| formula | symmetry | system | method | remark | result | experimental value |
|---|---|---|---|---|---|---|
| AuCoK2O4 | Pm, monoclinic | - | LC-ωPBE | - | largest on-site spin moment 1.753 μ_B | - |
| MgMnO3 | R-3, rhombohedral | - | r2SCAN meta-GGA | not the ground state | largest on-site spin moment 2.654 μ_B | ordered moment 2.527 μB (for Mn, 3 K, powder neutron diffraction) |
| stannite copper manganese tin selenide | I-42m, tetragonal | under biaxial strain of -1% in the (001) plane | HSE06 hybrid DFT | - | largest on-site spin moment 4.536 μ_B; E_strain 1.008 meV per atom; direction-averaged in-plane stress σip (positive for tension) -0.670 GPa | - |
| VF4 (vanadium(IV) fluoride) | P2_1/c, monoclinic | - | vdW-DF2 | - | largest on-site spin moment 0.965 μ_B | - |
| Co3FeGa4 | P4/mmm, tetragonal | - | PBEsol+SOC | - | largest on-site spin moment 2.077 μ_B; largest orbital moment magnitude on any atom 0.070 μ_B | - |
| Ni2SiO4 (dinickel orthosilicate) | Fd-3m, cubic | - | PBEsol+SOC | - | largest on-site spin moment 1.552 μ_B; largest orbital moment magnitude on any atom 0.142 μ_B | Ni2SiO4 (Pnma): ordered moment 2.03 μB (for Ni, 2 K, neutron powder diffraction) |
| F6LiRu | P312, trigonal | under biaxial strain of +2.4% in the (0001) plane | HSE06 hybrid DFT | - | largest on-site spin moment 1.894 μ_B; E_strain 2.374 meV per atom; direction-averaged in-plane stress σip (positive for tension) 1.212 GPa | - |
| BaSr2NiO4 | C2/c | at 5 GPa | r2SCAN meta-GGA | - | largest on-site spin moment 1.355 μ_B | - |